Hf2TlS in P-6m2
functional: linear response in PBEsol
electron-phonon coupling λ: 0.36

Cu2YLiP2 in P-3m1, trigonal
functional: linear response in PBEsol
electron-phonon coupling λ: 0.14

rock-salt lanthanum monoxide
functional: linear response in PBEsol
electron-phonon coupling λ: 0.57
measured: electron–phonon coupling constant 0.68 (polycrystal, by McMillan's formula, McMillan equation)

La3Th2 in R-3m
functional: linear response in PBEsol
electron-phonon coupling λ: 1.39

Sc2Ti3CN4 in R-3m
functional: linear response in PBEsol
electron-phonon coupling λ: 0.36

BiPbTl in P-6m2, hexagonal
functional: linear response in PBEsol
electron-phonon coupling λ: 1.17

CoCuBe2 in P4/mmm
functional: linear response in PBEsol
electron-phonon coupling λ: 0.20

hexagonal ZrP in P63/mmc
functional: linear response in PBEsol
electron-phonon coupling λ: 0.22

CsCl-type CdLu in Pm-3m, cubic
functional: linear response in PBEsol
electron-phonon coupling λ: 0.31

AgGa in R-3m
functional: linear response in PBEsol
electron-phonon coupling λ: 0.68

Mo2NH in R-3m
functional: linear response in PBEsol
electron-phonon coupling λ: 0.72

WTaSc2C4 in R-3m, rhombohedral
functional: linear response in PBEsol
electron-phonon coupling λ: 0.81